Calculated properties

Q: What does r2SCAN meta-GGA give for the (100) facet of Ti-Nb-Ga compound TiNb2Ga2 (space group No. 127) (13.6 Å film)?
A: The work function Φ is 3.90 eV.

Q: What does MACE-MPA-0+D3(BJ) (machine-learned potential) give for δ-GaSe (space group P63mc)?
A: The mean atomic volume is 24.7 Å³ per atom.
Experiment gives GaSe (P63mc) a volume of 24.41 Å³/atom (diffraction).

Task: estimate the GGA-PBEsol result for Ti2TaNbC4 (titanium tantalum niobium carbide) (space group No. 99).
Answer: density of states within about 0.2 eV of the Fermi energy 0.265 states/eV per atom, G_Hill 216.5 GPa, E_Hill 523.1 GPa, C11 585.6 GPa, C12 205.2 GPa and C13 114.5 GPa

Q: What does BEEF-vdW give for the (100) facet of Hf5N4 (hafnium nitride) (space group No. 87) (10.6 Å film)?
A: The density of states within about 0.2 eV of the Fermi energy is 0.502 states/eV per atom.

Q: What does r2SCAN meta-GGA give for P substituting for S in Pd3S (space group Cmcm) (12.5% P)?
A: The density of states within about 0.4 eV of the Fermi energy is 0.510 states/eV per atom.

Task: estimate the BEEF-vdW result for a tantalum atom occupying an indium lattice site (TaIn) (6-fold site) in In3Se4 (indium selenide) (space group No. 166) (16.7% Ta).
Answer: density of states within about 0.4 eV of the Fermi energy 0.507 states/eV per atom

Task: estimate the r2SCAN meta-GGA result for a nickel atom occupying a copper lattice site (NiCu) in Ti-Cu compound Ti5Cu (space group No. 65) (1 in 6).
Answer: substitutional energy -0.31 eV

Task: estimate the r2SCAN meta-GGA result for Ta2NbW5 (space group I4/mmm).
Answer: heat of formation -0.09 eV/atom

Q: What does r2SCAN meta-GGA give for the (100) surface of Ca2Pd6Sb (space group C2/m) (9.5 Å film)?
A: The ⟨d_NN⟩ is 2.670 Å, the film thickness t from the outermost nuclear positions is 7.471 Å and the shortest interatomic distance is 2.539 Å.

Task: estimate the GGA-PBEsol result for Ru4Pd2Ni2Si7Ge (space group No. 8).
Answer: heat of formation -0.59 eV/atom

Q: What does LDA (VWN) give for Zn substituting for Pd (site 1 of 2) in Co3PtPd2 (space group P3m1) (25% Zn)?
A: The density of states within about 0.4 eV of the Fermi energy is 1.100 states/eV per atom, the spin polarisation near the Fermi level is -57.41 %, the total spin magnetic moment of the cell is 11.53 μB and the largest on-site spin moment is 1.922 μB.

Q: What does DFT-LDA give for HfZrCoSi2 (hafnium zirconium cobalt silicide) (space group No. 12) (remark: doubtful: it includes the strain energy of another functional's geometry)?
A: The heat of formation is -0.97 eV/atom.